DFT results

compound & symmetry & theory & remark & result & experimental value \\
\hline
IrSi2 & P4/mmm & DFT (r2SCAN) & - & maximum atomic magnetic moment μ$_{max}$ 0.34 μ_B; μ_0M_s 0.12 T; absolute DOS spin polarization at E$_F$ 44 %; energy advantage of parallel spin alignment over the best alternative arrangement 8 meV per magnetic atom & - \\
ZrVSi & I4/mmm & DFT (r2SCAN) & - & maximum atomic magnetic moment μ$_{max}$ 0.86 μ_B; μ_0M_s 0.00 T; absolute DOS spin polarization at E$_F$ 0.0 %; energy advantage of parallel spin alignment over the best alternative arrangement -11 meV per magnetic atom & - \\
As2 Fe1 V1 & Pmn21 & DFT (r2SCAN) & - & maximum atomic magnetic moment μ$_{max}$ 2.17 μ_B; μ_0M_s 0.60 T; absolute DOS spin polarization at E$_F$ 53 %; energy advantage of parallel spin alignment over the best alternative arrangement 20.5 meV per magnetic atom & - \\
Zr$_2$Ru$_3$Ir & P6$_3$/mmc & DFT (r2SCAN) & the magnetic order is undecided & maximum atomic magnetic moment μ$_{max}$ 0.16 μ_B; μ_0M_s 0.04 T; absolute DOS spin polarization at E$_F$ 14 %; energy advantage of parallel spin alignment over the best alternative arrangement 1 meV per magnetic atom & - \\
AgSc$_{3}$N & Pm$\bar{3}$m, no. 221 & DFT (r2SCAN) & - & maximum atomic magnetic moment μ$_{max}$ 0.14 μ_B; μ_0M_s 0.16 T; absolute DOS spin polarization at E$_F$ 62 %; energy advantage of parallel spin alignment over the best alternative arrangement 19 meV per magnetic atom & - \\
EuF3 & P63/mmc & DFT (r2SCAN) & the magnetic order is undecided & maximum atomic magnetic moment μ$_{max}$ 5.92 μ_B; μ_0M_s 1.42 T; energy advantage of parallel spin alignment over the best alternative arrangement 0.0 meV per magnetic atom & - \\
PuPdSi$_3$ & I4mm & DFT (r2SCAN) & - & maximum atomic magnetic moment μ$_{max}$ 5.02 μ_B; absolute DOS spin polarization at E$_F$ 70 % & - \\
Rb$_2$Sr$_6$Pd & P$\bar{3}$m1 & r²SCAN+rVV10 & - & maximum atomic magnetic moment μ$_{max}$ 0.06 μ_B; μ_0M_s 0.01 T & - \\
ThCo$_2$GeAs & I4mm & DFT (r2SCAN) & the magnetic order is undecided & maximum atomic magnetic moment μ$_{max}$ 1.02 μ_B; μ_0M_s 0.25 T; absolute DOS spin polarization at E$_F$ 2 %; energy advantage of parallel spin alignment over the best alternative arrangement 3 meV per magnetic atom & - \\
LaY$_2$Pt & Pnma & DFT (r2SCAN) & - & maximum atomic magnetic moment μ$_{max}$ 0.08 μ_B; μ_0M_s 0.08 T; absolute DOS spin polarization at E$_F$ 26 % & - \\
HfHg & P4/mmm & r²SCAN+rVV10 & - & maximum atomic magnetic moment μ$_{max}$ 0.35 μ_B; μ_0M_s 0.16 T; absolute DOS spin polarization at E$_F$ 27 %; energy advantage of parallel spin alignment over the best alternative arrangement 5 meV per magnetic atom & - \\
PtTi$_2$Te$_4$ & C2/m & r²SCAN+rVV10 & - & maximum atomic magnetic moment μ$_{max}$ 0.68 μ_B; μ_0M_s 0.00 T; absolute DOS spin polarization at E$_F$ 0.0 %; energy advantage of parallel spin alignment over the best alternative arrangement -6.2 meV per magnetic atom & - \\
MgPd$_3$ & P6$_3$/mmc & DFT (r2SCAN) & the magnetic order is undecided & maximum atomic magnetic moment μ$_{max}$ 0.08 μ_B; μ_0M_s 0.04 T; absolute DOS spin polarization at E$_F$ 3 %; energy advantage of parallel spin alignment over the best alternative arrangement 0.0 meV per magnetic atom & - \\
Ca5Sb3 & P63/mcm & DFT-PBE & - & maximum atomic magnetic moment μ$_{max}$ 0.06 μ_B; μ_0M_s 0.04 T; absolute DOS spin polarization at E$_F$ 24 %; energy advantage of parallel spin alignment over the best alternative arrangement 9 meV per magnetic atom & - \\
Gd3Y2Pt2Pb & Fmm2 & DFT (r2SCAN) & - & maximum atomic magnetic moment μ$_{max}$ 7.24 μ_B; μ_0M_s 1.31 T; absolute DOS spin polarization at E$_F$ 12 %; energy advantage of parallel spin alignment over the best alternative arrangement 10 meV per magnetic atom & - \\
CoGe & Pnma & DFT (r2SCAN) & - & maximum atomic magnetic moment μ$_{max}$ 1.02 μ_B; μ_0M_s 0.00 T; energy advantage of parallel spin alignment over the best alternative arrangement -55 meV per magnetic atom & - \\
NbRuBi & I4mm & r²SCAN+rVV10 & the magnetic order is undecided & maximum atomic magnetic moment μ$_{max}$ 0.43 μ_B; μ_0M_s 0.06 T; absolute DOS spin polarization at E$_F$ 27 % & - \\
BiMnSbO6 & P312 & r²SCAN+U & - & maximum atomic magnetic moment μ$_{max}$ 2.63 μ_B; μ_0M_s 0.00 T; energy advantage of parallel spin alignment over the best alternative arrangement -6 meV per magnetic atom & - \\
Bi$_2$CuFeO$_6$ & R3 & r²SCAN+U & - & maximum atomic magnetic moment μ$_{max}$ 3.78 μ_B; μ_0M_s 0.29 T; energy advantage of parallel spin alignment over the best alternative arrangement 100 meV per magnetic atom & - \\
Cs$_6$Gd$_4$O$_9$ & P$\bar{3}$m1 & DFT (r2SCAN) & - & maximum atomic magnetic moment μ$_{max}$ 6.87 μ_B; μ_0M_s 0.00 T; energy advantage of parallel spin alignment over the best alternative arrangement -4 meV per magnetic atom & - \\
Sc$_2$Co$_3$Cu & R$\bar{3}$m & DFT (r2SCAN) & - & maximum atomic magnetic moment μ$_{max}$ 1.60 μ_B; μ_0M_s 0.47 T; absolute DOS spin polarization at E$_F$ 2 %; energy advantage of parallel spin alignment over the best alternative arrangement 12 meV per magnetic atom & - \\
Sr$_3$Fe$_2$O$_5$ & Immm & r²SCAN+U & - & maximum atomic magnetic moment μ$_{max}$ 3.37 μ_B; μ_0M_s 0.00 T; energy advantage of parallel spin alignment over the best alternative arrangement -105 meV per magnetic atom & ordered moment 2.76 μB (for Fe, 1.4 K, neutron powder diffraction) \\
BaCu & Cmcm & DFT (r2SCAN) & - & maximum atomic magnetic moment μ$_{max}$ 0.02 μ_B; μ_0M_s 0.02 T; absolute DOS spin polarization at E$_F$ 0.0 % & - \\
PrSmThAl$_4$ & Imm2 & DFT (r2SCAN) & 4f moments left out & maximum atomic magnetic moment μ$_{max}$ 0.21 μ_B; μ_0M_s 0.08 T; absolute DOS spin polarization at E$_F$ 12 %; energy advantage of parallel spin alignment over the best alternative arrangement 9 meV per magnetic atom & - \\
BaSc2Sb & Cmcm & r²SCAN+rVV10 & the magnetic order is undecided & maximum atomic magnetic moment μ$_{max}$ 0.36 μ_B; μ_0M_s 0.08 T; absolute DOS spin polarization at E$_F$ 4 %; energy advantage of parallel spin alignment over the best alternative arrangement 1.1 meV per magnetic atom & - \\
BaGdSb & I4/mmm & DFT-PBE & - & maximum atomic magnetic moment μ$_{max}$ 7.32 μ_B; μ_0M_s 0.83 T; absolute DOS spin polarization at E$_F$ 21 %; energy advantage of parallel spin alignment over the best alternative arrangement 4 meV per magnetic atom & - \\
NpPd$_2$Ge$_2$ & I4/mmm & DFT (r2SCAN) & - & maximum atomic magnetic moment μ$_{max}$ 3.84 μ_B; μ_0M_s 0.00 T; absolute DOS spin polarization at E$_F$ 0.0 %; energy advantage of parallel spin alignment over the best alternative arrangement -18 meV per magnetic atom & - \\
Gd5Ni3 & P63/mcm & DFT (r2SCAN) & - & maximum atomic magnetic moment μ$_{max}$ 7.26 μ_B; μ_0M_s 2.42 T; absolute DOS spin polarization at E$_F$ 31 %; energy advantage of parallel spin alignment over the best alternative arrangement 19 meV per magnetic atom & - \\
CeZrNi$_2$ & Pmmn & DFT (r2SCAN) & the magnetic order is undecided & maximum atomic magnetic moment μ$_{max}$ 0.56 μ_B; μ_0M_s 0.11 T; absolute DOS spin polarization at E$_F$ 26 %; energy advantage of parallel spin alignment over the best alternative arrangement 0.0 meV per magnetic atom & - \\
Co$_2$Ni$_4$Ge$_3$ & P6$_3$/mcm & DFT (r2SCAN) & - & maximum atomic magnetic moment μ$_{max}$ 1.57 μ_B; μ_0M_s 0.00 T; absolute DOS spin polarization at E$_F$ 0.0 %; energy advantage of parallel spin alignment over the best alternative arrangement -69 meV per magnetic atom & - \\
Gd$_3$O$_4$Br & P4/mmm & DFT (r2SCAN) & the magnetic order is undecided & maximum atomic magnetic moment μ$_{max}$ 6.89 μ_B; μ_0M_s 0.57 T; energy advantage of parallel spin alignment over the best alternative arrangement -4 meV per magnetic atom & - \\
Ba$_2$CuFeO$_5$ & Pmc2$_1$ & r²SCAN+U & the magnetic order is undecided & maximum atomic magnetic moment μ$_{max}$ 3.45 μ_B; μ_0M_s 0.39 T; absolute DOS spin polarization at E$_F$ 37 %; energy advantage of parallel spin alignment over the best alternative arrangement 2 meV per magnetic atom & - \\